LuCoGa5 (space group P4/mmm) (+1.6% uniaxial strain along [110], other dimensions held) was studied in r²SCAN, where its calculated band-gap energy equals 0.0 eV. In experiments on unstrained LuCoGa5 (P4/mmm), the band gap is 0 eV (a metal, no gap). Within r²SCAN, LuInO3 (space group R3c) (on the lattice of LuBiO3) is found to have a calculated band-gap energy of 2.0 eV. Within HSE, WNi8 (space group I4/mmm) (-2.4% uniaxial strain along [100]) is found to have a calculated band-gap energy of 0.0 eV. Within DFT-LDA, Mg2Cd2ZnTe5 (space group Imm2) is found to have a calculated band-gap energy of 1.1 eV.